Calculated properties

DFT (PBEsol) predicts that D022 TaAl3 has a C13 of 59.44 GPa, a C33 of 290.6 GPa, a C44 of 109.8 GPa, a Poisson's ratio (Hill) of 0.188, a polycrystalline longitudinal sound velocity of 6.398 km/s and a transverse sound velocity vt of the polycrystalline aggregate of 3.964 km/s. HSE06@PBE predicts that vacancy-ordered double perovskite Cs2TeBr6 has a computed min. direct gap of 2.936 eV. DFT (PBEsol) predicts that MgO (magnesium oxide) has a direction-averaged lattice contribution to the thermal conductivity at room temperature of 54.16 W/(m K) and an isotopically pure lattice thermal conductivity κ_pure at room temperature, averaged over x, y and z of 61.67 W/(m K). Experimentally, MgO (Fm-3m) has a thermal conductivity of 37 W/(m K) (magnesia, 298 K). PET-OMAD-S (machine-learned potential) predicts that InBPSb (#156) (remark: without LO-TO splitting) has a maximum zone-center phonon frequency (no LO-TO splitting) of 659 cm⁻¹. PET-OMAD-S (machine-learned potential) gives TiHfCN (P4/mmm) a polycrystalline shear modulus in the Voigt-Reuss-Hill approximation of 176.2 GPa, a VRH Young's modulus of 429.1 GPa, a C11 of 500.4 GPa, a C12 of 188.7 GPa, a C13 of 94.57 GPa and a C33 of 527.7 GPa. DFT (PBEsol) gives B32 LiCd an average volume per atom of 18.0 Å³ per atom. PET-OMAD-S (machine-learned potential) gives Cu3AgBr4 (copper silver bromide) (#221) (remark: doubtful: the cell and its end members may not have kept one structure) a mixing enthalpy with respect to Fm-3m AgBr and Fm-3m CuBr of 37.97 meV per atom. r2SCAN meta-GGA predicts that PbMg2N2 (P-3m1) (on the lattice of CaMg2N2) (remark: doubtful: the gap is so narrow that the bands may be inverted) has a hole effective mass (harmonic mean over directions) of 0.202 m_0. DFT (PBEsol) gives LaOCl (#129) an a-axis length of 4.071 angstrom, a c-axis length of 6.839 angstrom, a ρ of 5.578 g/cm3, a mean nearest-neighbour distance of 2.612 angstrom, a shortest Cl–neighbor distance in the first coordination shell of 3.104 angstrom and a distance from Cl to its farthest first-shell neighbor of 3.386 angstrom. Experimentally, it has a = 4.11, c = 6.87 Å (PbFCl type) and a density of 5.41 g/cm³ (PbFCl type, X-ray density from lattice constants, X-ray diffraction). DFT (PBEsol) predicts that VZr2N3 (vanadium zirconium nitride) (#139) (remark: not the ground state) has an average volume per atom of 11.0 Å³ per atom. DFT (PBE) predicts that BaAlGeH (#156) (uniaxial strain ∥ [0001]: +0.8%) has a computed electronic band gap of 0.76 eV. DFT (PBEsol) gives O3-NaRhO2 (R-3m) a C33 of 162.7 GPa, a C44 of 56.76 GPa, a Poisson's ratio (Hill) of 0.272, a polycrystalline longitudinal sound velocity of 6.044 km/s, a transverse sound velocity vt of the polycrystalline aggregate of 3.384 km/s and a θD^el of 507.7 K. PET-OMat-S (machine-learned potential) predicts that ordered Ge0.25Si0.75 (#42) (uniaxial strain ∥ [100]: +2%) has an E(ε) − E(0) of 4.030 meV per atom and a uniaxial stress σ (positive in tension) of 2.836 GPa. AM05 predicts that tetragonal rutile SnO2 (uniaxial strain ∥ [001]: +1%) has an average volume per atom of 12.6 Å³ per atom. In experiments on unstrained SnO2 (P42/mnm), the volume is 11.91 Å³/atom (diffraction). WC predicts that Ag3OI (Pm-3m) has a D(E) averaged from about 0.2 eV below to about 0.2 eV above EF of 0.279 states/eV per atom. DFT (PBEsol) predicts that GaAl2PN4 (#121) has a formation enthalpy of -0.63 eV atom⁻¹. LDA (VWN) gives intermetallic NiCuAl (#156) a D(E) averaged from about 0.2 eV below to about 0.2 eV above EF of 0.530 states/eV per atom and a mean Fermi speed of 5.007 10⁵ m/s. mBJ predicts that antifluorite Li2Te has a conduction-band effective mass of 0.39 m_0. vdW-DF2 predicts that L12 TaCo3 has a computed electronic band gap of 0.00 eV. DFT (PBEsol) gives NbRuRhGa (P4mm) a C13 of 208.8 GPa, a C33 of 284.5 GPa, a C44 of 102.3 GPa, a Drude plasma energy ħω_p averaged over directions of 4.772 eV, a basal-plane Drude plasma energy ħω_p of 4.971 eV and an intraband plasma frequency ωp (E ∥ c) of 4.348 eV. GW (G0W0@PBE) gives ordered AlAs0.5Sb0.5 (#115) a computed min. direct gap of 1.390 eV. r2SCAN meta-GGA gives intermetallic RuAgCu2 (#123) a ρ0 × λ (∥ c) of 6.457 10⁻¹⁶ Ω m². HSE06 hybrid DFT gives B3N2As (I-4m2) a computed min. direct gap of 1.896 eV. HSE06@PBE gives Ga2AlP3 (gallium aluminum phosphide) (#119) a computed electronic band gap of 2.28 eV.